{"compound": "cubic PdFe", "space_group": "Pm-3m", "system": "at 1.5 GPa", "method": "PET-OMat-S (machine-learned potential)", "remark": "not the ground state", "volume per atom [Å3/atom]": 14.0}
{"compound": "monoclinic Mo2Nb2Se5S", "space_group": "Pm", "system": "+2.4% (001) biaxial strain", "method": "DFT-PBE", "volume per atom [Å3/atom]": 20.4}
{"compound": "beta-MoGe2", "space_group": "I4/mmm", "system": "+1% (001) biaxial strain", "method": "DFT-PBE", "volume per atom [Å3/atom]": 15.6, "measured": "unstrained MoGe2 (Pnma): volume = 15.65 Å³/atom (diffraction)"}
{"compound": "InPS2", "space_group": "P-6m2", "method": "DFT-PBE", "volume per atom [Å3/atom]": 21.4}
{"compound": "tetragonal CuO", "space_group": "P4_2/mmc", "system": "at 6 GPa", "method": "DFT-PBE", "volume per atom [Å3/atom]": 10.9, "measured": "CuO (C2/c) at ambient pressure: volume = 10.13 Å³/atom (diffraction)"}
{"compound": "trigonal SnTiS4", "space_group": "P3m1", "system": "-0.75% [11-20] uniaxial strain", "method": "SevenNet-0+D3(BJ) (machine-learned potential)", "volume per atom [Å3/atom]": 20.5}
{"compound": "NaScO2", "space_group": "I41/amd", "system": "at 6 GPa", "method": "SevenNet-l3i5 (machine-learned potential)", "volume per atom [Å3/atom]": 11.1, "measured": "NaScO2 (R-3m) at ambient pressure: volume = 11.77 Å³/atom (diffraction)"}
{"compound": "tetragonal Al7NiPt2Ru4", "space_group": "P4mm", "system": "at 4 GPa", "method": "DFT-r2SCAN", "volume per atom [Å3/atom]": 13.1}
{"compound": "hexagonal SnMn3", "space_group": "P6_3/mmc", "system": "ferromagnetic (0001) sheets with alternating magnetization", "method": "DFT-PBE", "volume per atom [Å3/atom]": 14.0, "measured": "SnMn3 (P63/mmc): volume = 15.77 Å³/atom (diffraction)"}
{"compound": "hexagonal NbTa4N5", "space_group": "P-6m2", "method": "DFT-PBEsol", "volume per atom [Å3/atom]": 10.6}
{"compound": "orthorhombic Ga3AsSb2", "space_group": "Imm2", "method": "DFT-PBEsol", "volume per atom [Å3/atom]": 26.5}
{"compound": "orthorhombic NiCo4Ru3", "space_group": "Amm2", "method": "SevenNet-l3i5 (machine-learned potential)", "volume per atom [Å3/atom]": 11.9}
{"compound": "orthorhombic TiZr2HfN4", "space_group": "Pmm2", "method": "PET-OMat-S (machine-learned potential)", "volume per atom [Å3/atom]": 11.4}
{"compound": "tetragonal Pb3Mg2Se5", "space_group": "I4/mmm", "system": "-0.8% [100] uniaxial strain", "method": "DFT-PBE", "volume per atom [Å3/atom]": 26.8}
{"compound": "tetragonal Fe8Mn2Y5", "space_group": "I4_1/a", "method": "DFT-PBE", "volume per atom [Å3/atom]": 15.9}
{"compound": "rhombohedral ZnHgSeTe", "space_group": "R3m", "system": "-2% (10-10) biaxial strain", "method": "DFT-r2SCAN", "volume per atom [Å3/atom]": 28.4}
{"compound": "AgCu7O4", "space_group": "R-3m", "system": "-4.5% uniaxial strain along [1-100]", "method": "DFT-PBE", "volume per atom [Å3/atom]": 14.0}
{"compound": "cubic CoW7", "space_group": "Im-3m", "method": "EAM (force field)", "volume per atom [Å3/atom]": 15.6}
{"compound": "orthorhombic NiVSi", "space_group": "Pnma", "method": "DFT-PBE", "volume per atom [Å3/atom]": 12.2}
{"compound": "orthorhombic Mo2NbSi6", "space_group": "C222", "method": "DFT-PBE", "volume per atom [Å3/atom]": 13.9}
{"compound": "Ge3SiO8", "space_group": "P2/m", "system": "+0.8% uniaxial strain along [001]", "method": "rigid-ion Morse (force field)", "volume per atom [Å3/atom]": 9.2}
{"compound": "orthorhombic VTlAgO4", "space_group": "Pnma", "method": "PBE+U", "volume per atom [Å3/atom]": 17.1}
{"compound": "CuAu-I GaAlAs2", "system": "+1.5% (110) biaxial strain", "method": "SevenNet-0+D3(BJ) (machine-learned potential)", "volume per atom [Å3/atom]": 23.1}
{"compound": "MgCdTe2", "space_group": "P4/mmm", "system": "-0.5% uniaxial strain along [001]", "method": "DFT-PBEsol", "volume per atom [Å3/atom]": 26.8}
{"compound": "tetragonal ZnCu2GeTe4", "space_group": "I-42m", "method": "PBEsol+D3(BJ)+U", "volume per atom [Å3/atom]": 25.5}
{"compound": "ThTi2O6", "space_group": "C2/m", "method": "DFT-r2SCAN", "volume per atom [Å3/atom]": 12.9, "measured": "volume = 12.86 Å³/atom (diffraction)"}
{"compound": "cubic LuCs3Br6", "space_group": "Fm-3m", "system": "at 1.5 GPa", "method": "DFT-PBEsol", "volume per atom [Å3/atom]": 40.4}
{"compound": "monoclinic BiHgAgS3", "space_group": "Cc", "method": "DFT (LDA)", "volume per atom [Å3/atom]": 21.9}
{"compound": "CoPtSi2", "space_group": "Pm", "method": "PET-OMat-S (machine-learned potential)", "volume per atom [Å3/atom]": 13.5}
{"compound": "Ga2NP", "space_group": "R3m", "method": "optB88-vdW", "volume per atom [Å3/atom]": 16.3}
{"compound": "cubic NbTiC2", "space_group": "Fd-3m", "method": "DFT-PBEsol", "volume per atom [Å3/atom]": 10.5}
{"compound": "HgZn3Se2Te2", "space_group": "Pmm2", "method": "PBE+D3(BJ)", "volume per atom [Å3/atom]": 27.0}